Calculated properties

When Ni3TeO6 (trinickel tellurate) [R3, No. 146] (-1% biaxial strain in the (0001) plane) is calculated with PBEsol, the a is 5.018 Å, the cell length c is 13.90 Å, the theoretical density is 6.571 g/cm3, the average nearest-neighbor distance is 1.978 Å, the minimum distance from Ni to its nearest neighbors is 1.983 Å and the first-shell Ni bond distance (max.) is 2.118 Å. Experiment gives unstrained Ni3TeO6 (R3) a = 5.109, c = 13.767 Å (292 K, diffraction).
When BP (boron monophosphide) [R-3m, No. 166] is calculated with RPBE+D3, the formation energy from the elements is -0.39 eV/atom. Experimentally, BP (phase not stated) has a formation enthalpy of -27.6 kcal/mol (298 K, crystalline, fluorine bomb calorimetry).
We ran GW (G0W0 from PBE) on Ga3AlP4 [Amm2, No. 38] (+2% biaxial strain in the (001) plane) and found that its calculated direct band gap is 2.065 eV.
We ran PBEsol on HgBa2Ca2Mn3O8 [P4/mmm, No. 123] (on the lattice of HgBa2Ca2Cu3O8) and found that its average nearest-neighbor distance is 2.125 Å and its mean distance between the manganese site and the 4 closest atoms is 1.917 Å.